Simulation summary

formula & symmetry & system & theory & remark & result & measured \\
\hline
ZnGa$_2$SnN$_4$ (zinc gallium tin nitride) & Pm, no. 6 & - & r²SCAN & - & lattice constant a 5.349 angstrom; lattice constant b 3.282 angstrom; c 5.660 angstrom; ρ$_{calc}$ 6.343 g/cm^3; average nearest-neighbor distance 1.961 angstrom; conventional unit cell angle β 90.02 deg & - \\
Co-Ni-Ga compound CoNi$_6$Ga & P4/mmm, no. 123 & - & r²SCAN & - & lattice constant a 3.507 angstrom; c 7.062 angstrom; ρ$_{calc}$ 9.192 g/cm^3; average nearest-neighbor distance 2.467 angstrom & - \\
Ga$_3$B$_3$As$_4$Sb$_2$ & P3m1, no. 156 & - & PET-OMAD-S (machine-learned potential) & - & mean atomic volume 19.5 Å³/atom & - \\
MgSc$_2$N (magnesium scandium nitride) & P6$_3$/mmc, no. 194 & - & r²SCAN & - & formation energy per atom -1.08 eV atom⁻¹ & - \\
Ru$_2$SiGe & P2$_1$, no. 4 & - & SevenNet-0 (machine-learned potential) & - & mean atomic volume 14.1 Å³/atom & - \\
Zr-Fe-Rh-Ga compound ZrFeRhGa & F-43m, no. 216 & - & HSE06 & doubtful & calculated energy band gap 0.88 eV & - \\
PbCdF4 & P4/mmm & at 5 GPa & HSE06 & - & calculated energy band gap 4.52 eV & - \\
C$_4$N$_5$S$_3$ & P-1, no. 2 & at a pressure of 1.5 GPa & rVV10 & - & mean atomic volume 12.7 Å³/atom & C4N5S3 (P-1) at ambient pressure: volume 13.91 Å³/atom (293 K, diffraction) \\
Mn-Co-Pt-Ni compound Mn$_3$Co$_2$PtNi$_2$ & Fmm2, no. 42 & - & PBEsol & doubtful & mean atomic volume 11.5 Å³/atom & - \\
TaGe$_2$ (tantalum germanide) & I4/mmm, no. 139 & - & HSE06 & - & aggregate compressional wave velocity V$_P$ 5.606 km s⁻¹; isotropic aggregate V$_S$ 3.532 km s⁻¹; elastic-constant Debye temperature T$_D$ 459.2 K & - \\
ZrW$_2$HfC$_4$ (zirconium tungsten hafnium carbide) & C2/m, no. 12 & - & MACE-MPA-0 (machine-learned potential) & - & lowest optical-branch frequency at the BZ center (negative for an imaginary mode) 44.81 cm-1 & - \\
Sr$_2$AlNbO$_6$ (strontium aluminum niobium oxide) & Fm-3m, no. 225 & - & PBEsol & - & bulk modulus K 181 GPa & - \\
L12 Cu$_3$Pd & - & under uniaxial strain of +0.75% in the [110] direction & PBEsol & doubtful: the k-mesh, or the interpolation on it, may be too coarse & DOS near E$_F$ (about ±0.2 eV) 0.382 states/eV per atom; Fermi velocity averaged over the Fermi surface 6.891 10⁵ m/s & - \\
BaCaAg2Te2F2 & P4mm & - & PET-MAD-S 1.6 (machine-learned potential) & - & lowest optical-branch frequency at the BZ center (negative for an imaginary mode) 52.71 cm-1 & - \\
Be4ZnSe5 & I-4m2 & - & mBEEF & doubtful: it includes the strain energy of another functional's geometry & formation energy per atom -0.85 eV atom⁻¹ & - \\
C & C2/m, no. 12 & - & mBJ & - & calculated lowest direct bandgap 5.453 eV & C (diamond): smallest direct gap 7.3 eV (E0' transition) \\
La-Zr-Ir-Rh compound La$_3$ZrIr$_2$Rh$_2$ & P4mm, no. 99 & - & optPBE-vdW & doubtful: it includes the strain energy of another functional's geometry & formation energy per atom -0.71 eV atom⁻¹ & - \\
Bi$_2$Ag$_6$SC$_4$O$_{16}$ & Fd-3, no. 203 & with the lattice vectors of Na$_6$Bi$_2$SC$_4$O$_{16}$ & r²SCAN & - & average nearest-neighbor distance 1.617 angstrom; mean Ag-site bond distance (CN = 6) 2.419 angstrom & - \\
La-Co-Sn compound La$_5$CoSn & P4/mmm, no. 123 & - & r²SCAN & - & calculated energy band gap 0.00 eV & - \\
Nb$_3$NiO$_8$ (niobium nickel oxide) & Cm, no. 8 & - & r²SCAN & - & ρ$_{calc}$ 4.925 g/cm^3; average nearest-neighbor distance 1.915 angstrom; lattice constant a 12.33 angstrom; lattice constant b 3.964 angstrom; c 6.709 angstrom; conventional unit cell angle β 106.8 deg & - \\
ZrNiGe$_4$ (zirconium nickel germanide) & P4/mmm, no. 123 & under biaxial strain of +2% in the (001) plane & MS2 & - & DOS near E$_F$ (about ±0.2 eV) 0.426 states/eV per atom & - \\
Lu$_4$GeAsSe$_2$ & P2/m, no. 10 & - & PBEsol & - & mean Lu-site bond distance (CN = 6) 2.812 angstrom & - \\
SnSi4C & Imm2 & -1.2% biaxial strain in the (001) plane & PET-OMAD-S (machine-learned potential) & - & total energy per atom referenced to zero strain 2.296 meV per atom; mean in-plane normal stress in the tension-positive convention -1.757 GPa & - \\
Au-Bi compound Au$_5$Bi & P2/m, no. 10 & - & BEEF-vdW & - & mean atomic volume 20.7 Å³/atom & - \\